Computed values

| crystal | space group | theory | largest on-site spin moment [μ_B] | measured |
|---|---|---|---|---|
| Cs2Co3ZrF12 | R-3m | DFT (r2SCAN) | 2.760 | - |
| CuCrS2 | R3m | DFT-PBEsol | 2.599 | ordered moment = 2.37 μB (for Cr, by neutron diffraction) |